Computed values

- AgC2FeO6 [R-3, rhombohedral]: PET-OMat-S (machine-learned potential) (remark: not the ground state) lowest optical phonon at the zone centre (negative if imaginary) 94.20 cm⁻¹
- La2O6PtSi [P4/mmm, tetragonal]: DFT-PBE formation energy -2.25 eV/atom
- Ni2PdPt [Pmm2, orthorhombic]: SevenNet-0 (machine-learned potential) (remark: without LO-TO splitting) highest zone-center phonon frequency 220 cm-1
- vanadium monoselenide [Cmcm, orthorhombic]: DFT-PBEsol lattice constant a 3.785 Å, lattice constant b 5.970 Å, lattice constant c 5.942 Å, density 6.426 g/cm³, mean distance to the nearest neighbour 2.555 Å, shortest distance from V to its first shell of neighbours 2.555 Å
- RbPbBr2I [P4/mmm]: PBE+SOC volume 45.6 Å³/atom
- alpha-tungsten monoboride, uniaxial strain ∥ [110]: -2%: DFT (r2SCAN) volume 10.3 Å³/atom; vs observed: unstrained WB (I41/amd): volume 10.27 Å³/atom (diffraction)
- naquite (iron monosilicide), -2% isotropic strain within the (111) plane: r2SCAN+rVV10 volume 10.3 Å³/atom
- CFe4Mn4O [Pmmm, orthorhombic]: DFT-PBEsol net magnetic moment 1.84 μB/atom
- Ga2Mn6Sn4Tm [P6/mmm, hexagonal]: DFT-PBE lattice constant a 5.355 Å, lattice constant c 8.799 Å
- Pb4Se5Sn [I4/mmm, tetragonal], +2% isotropic strain within the (001) plane: DFT-PBE volume 30.7 Å³/atom
- δ-tungsten mononitride [P-6m2, hexagonal], uniaxial strain ∥ [11-20]: -0.75%: DFT (LDA) density of states within about 0.2 eV of the Fermi level 0.517 states/eV per atom, mean Fermi velocity 7.037 10⁵ m/s
- Cd2PbS3 [P1, triclinic]: hybrid DFT (HSE06) (remark: doubtful: the cells may differ in a second way, such as a distortion that only some of them made, so their differences needn't come from the stated change) theoretical band gap 2.65 eV
- LiNaNbO6Ta [C2, monoclinic], +2% isotropic strain within the (100) plane: SevenNet-l3i5 (machine-learned potential) volume 14.0 Å³/atom
- BCCoCu [Amm2, orthorhombic]: PET-OMat-S (machine-learned potential) formation energy 0.37 eV/atom
- Al3B5N8 [Imm2], at 3 GPa: optB88-vdW volume 8.8 Å³/atom
- WMoS4, sheet, +1.5% uniaxial strain in its plane, at right angles to a shortest lattice vector: GFN1-xTB (tight binding) theoretical band gap 1.57 eV
- In3Al2GaP3As3 [Cm], -3% uniaxial strain along [001]: HSE06@PBE theoretical band gap 1.75 eV
- K2MnS2 [Ibam], +1.6% uniaxial strain along [100], other dimensions held: DFT-PBEsol net magnetic moment 1.00 μB/atom
- BiNiSc [F-43m, cubic], constrained to the ScNiSb lattice: DFT (r2SCAN) (remark: without LO-TO splitting) highest zone-center phonon frequency 249 cm-1
- InN3ScY [P3m1, trigonal]: DFT-PBEsol static dielectric constant 47.8
- TaSiCSn [Pmm2], at 10 GPa: DFT-PBE volume 15.9 Å³/atom
- HfZrTiN3 [P3m1]: PET-OMat-S (machine-learned potential) elastic constant C44 168.3 GPa, Poisson's ratio (Hill average) 0.254, longitudinal speed of sound in a polycrystal 6.986 km/s, transverse speed of sound in a polycrystal 4.013 km/s, elastic Debye temperature 593.5 K
- cubic magnesium germanide: DFT (r2SCAN) hole mass (harmonic mean over directions) 0.201 m_e, melting point 1457 K; vs observed: hole mass 0.31 m_e (CaF2 type, single value for the two degenerate upper valence bands), melting point 1388 K
- Ge2PdPt2RuSi2 [Pm, monoclinic]: DFT (r2SCAN) density of states within about 0.2 eV of the Fermi level 0.266 states/eV per atom